DFT results

Calculations on a sheet of Bi4Te3Se3 (+1.5% biaxial strain in its plane) with RPBE yield a CBM depth below vacuum of 4.7 eV. Calculations on monoclinic Sc2Ga2SiO8 (space group C2/m, No. 12) with DFT-PBEsol (remark: doubtful) yield a direction-averaged hole mass m_h (harmonic mean) of 3.687 m₀. Calculations on an atomically thin sheet of ordered W0.5Mo0.5O3 with HSEsol (remark: doubtful) yield a CBM depth below vacuum of 7.1 eV. With MACE-MPA-0 (machine-learned potential), we obtain for tetragonal gallium selenide (GaSe) (space group I4/mcm, No. 140) (-1.2% axial strain in the [110] direction) a V/N of 24 Å^3/atom. In the lab, unstrained GaSe (P63/mmc) shows a volume of 24.24 Å³/atom (diffraction). Calculations on α-scandium with RPBE (remark: doubtful) yield a near-Fermi-level density of states (DOS, window half-width ≈ 0.2 eV) of 2.002 states/eV per atom and a mean carrier speed at the Fermi energy of 2.281 10⁵ m/s. With DFT-PBE, we obtain for Zr3Ti4N7 (space group Immm) (-1% biaxial strain in the (100) plane) a lattice parameter along the a axis of 3.134 Å, a unit-cell parameter b of 4.385 Å, a c lattice constant of 21.63 Å, a density of 6.293 g/cm³, an average nearest-neighbor distance of 2.151 Å and a shortest Ti–X distance (X in the first shell) of 2.116 Å. Calculations on cubic iron (Fe) (space group Fm-3m, No. 225) (antiferromagnetic order between adjacent (001) planes) with DFT-PBE (remark: doubtful) yield a highest spin magnetic moment among all atomic sites of 1.621 μ_B. Measurements on Fe (γ (fcc), Fm-3m) find an ordered moment of 0.7 μB (for Fe, approximate, metastable γ-Fe at low temperature). Calculations on anatase-type SnO2 (space group I41/amd) with DFT-PBE yield a V/N of 14 Å^3/atom. Experimentally, SnO2 (P42/mnm) has a volume of 11.91 Å³/atom (diffraction). Calculations on orthorhombic Ti2WNbRu4 (space group Pmmm, No. 47) with PET-MAD-S 1.6 (machine-learned potential) yield a G_VRH of 71.68 GPa and an E_VRH of 191.5 GPa. Calculations on tetragonal InAl2P3 (space group I-4m2, No. 119) with DFT-PBEsol yield a V/N of 22 Å^3/atom. Calculations on ruthenium (Ru) with DFT-PBEsol yield a min. optical phonon freq. at Γ (imag. as negative) of 196.3 cm⁻¹. With GLLB-SC, we obtain for monoclinic Be2MgZn2O5 (space group Cm, No. 8) (+3% (001) biaxial strain) (remark: doubtful) a direction-averaged hole mass m_h (harmonic mean) of 2.079 m₀.